DFT results

PBEsol run on Li3AsO4 (Pmn21), +1.2% uniaxial strain along [001] finished: mean atomic volume = 11 Å^3/atom
PBE run on Si7C (P3m1), +1.6% uniaxial strain along [11-20] finished: mean atomic volume = 18 Å^3/atom
PBEsol run on Fe2Y (No. 194), ε_biax = +1.5% in the (0001) plane finished: mean atomic volume = 15 Å^3/atom
PBEsol run on InN5Sc4 (No. 166) finished: mean atomic volume = 11 Å^3/atom
MACE-MPA-0 (machine-learned potential) run on LuNbO4 (lutetium niobate) (No. 115), under 4 GPa finished: mean atomic volume = 11 Å^3/atom
GFN1-xTB (tight binding) run on SnGeSi4 (Imm2), +1% biaxial strain in the (001) plane finished: mean atomic volume = 24 Å^3/atom
MACE-MPA-0 (machine-learned potential) run on HfO2 (hafnium oxide) (No. 137), ε_biax = -3.6% in the (001) plane finished: mean atomic volume = 11 Å^3/atom [experimental value: unstrained HfO2 (P21/c): volume = 11.53 Å³/atom (diffraction)]
PET-MAD-S 1.6 (machine-learned potential) run on RbBr2Cl (P4/mmm) finished: mean atomic volume = 43 Å^3/atom
PBE run on HfZrO4 (P21/m), +1.2% biaxial strain in the (010) plane finished: mean atomic volume = 12 Å^3/atom
PBEsol run on AlC2GaSc6 (No. 123) finished: mean atomic volume = 18 Å^3/atom
PET-OMAD-S (machine-learned potential) run on Al2C3Ti5 (No. 166) finished: mean atomic volume = 13 Å^3/atom
PET-OMat-S (machine-learned potential) run on BiGeSbSe4 (No. 119) finished: mean atomic volume = 27 Å^3/atom